{"compound": "Ni3Sn-type La3Al", "space_group": "#194", "method": "r²SCAN", "elastic shear modulus [GPa]": 20, "elastic modulus [GPa]": 52}
{"compound": "CdIn2Se2S2", "space_group": "#216", "system": "(311) face", "method": "r²SCAN", "surface energy per unit area [J m-2]": 0.43}
{"compound": "Ca2MgPd2", "space_group": "#71", "system": "(112) face", "method": "PET-MAD", "machine learning force field (MLFF) energy of nondissociative H2 adsorption at MLFF-relaxed geometries [eV]": -0.06}
{"compound": "SrMgAs2O7", "space_group": "#14", "method": "HSE", "ΔHf [eV per atom]": -2.06}
{"compound": "CsSn4S8", "space_group": "R-3m", "method": "r²SCAN", "Wulff shape flatness": 1.932, "elongation of the equilibrium crystal habit": 1}
{"compound": "TeSeO4", "space_group": "#9", "method": "r²SCAN+rVV10", "compression modulus [GPa]": 37}
{"compound": "Cu3Sn", "space_group": "#59", "method": "optB88-vdW", "volume per atom [Å^3/atom]": 14.7, "expt.": "volume = 14.05 Å³/atom (diffraction)"}
{"compound": "LiBa16Cu31O32", "space_group": "#12", "method": "HSE", "magnetic moment [μB/atom]": 0.00}
{"compound": "Heusler Ni2NbGa", "method": "r²SCAN", "volume per atom [Å^3/atom]": 13.1}
{"compound": "Na3Mg2In3", "space_group": "#189", "method": "r²SCAN+rVV10", "theoretical density [g/cm3]": 3.79, "energy relative to competing phases [meV per atom]": 37, "cohesive energy Ec [eV per atom]": 2.02, "electronic DOS g(EF) [per eV per atom]": 0.38}
{"compound": "Zr9TiIn2", "space_group": "P4/mmm", "method": "r²SCAN", "magnetic moment [μB/atom]": 0.00}
{"compound": "β-Ga2O3", "space_group": "C2/m", "system": "Zn on Ga's site", "method": "r²SCAN, against HSE06's band edges", "acceptor transition level relative to the valence band maximum [eV]": 1.47, "deepest defect transition level, from the nearer of the VBM and CBM [eV]": 1.47}